{"formula": "tetragonal HgCdSiTe4", "sg": "P-42_1m", "xc": "r²SCAN+rVV10", "formation energy per atom [eV per atom]": -0.22}
{"formula": "K2Na2BaSb2", "sg": "P-6m2", "xc": "r²SCAN+rVV10", "formation energy per atom [eV per atom]": -0.76}
{"formula": "tetragonal La2BiThO4", "sg": "P4/mmm", "xc": "r2SCAN meta-GGA", "formation energy per atom [eV per atom]": -3.40}
{"formula": "LiCaPb", "sg": "P-6m2", "xc": "r2SCAN meta-GGA", "formation energy per atom [eV per atom]": -0.60}
{"formula": "orthorhombic Cs2Cu2GeS4", "sg": "C222", "xc": "rev-vdW-DF2", "formation energy per atom [eV per atom]": -0.73}
{"formula": "monoclinic RbAg3Te2", "sg": "C2/m", "xc": "r²SCAN+rVV10", "formation energy per atom [eV per atom]": -0.45}
{"formula": "orthorhombic Rb2SnO2", "sg": "P2_12_12_1", "xc": "r²SCAN+rVV10", "formation energy per atom [eV per atom]": -1.57}
{"formula": "rhombohedral rubidium azide", "sg": "R-3m", "xc": "r²SCAN+rVV10", "formation energy per atom [eV per atom]": -0.19, "experiment": "RbN3 (I4/mcm): formation enthalpy = -0.2929 kJ/mol (thermochemical measurement)"}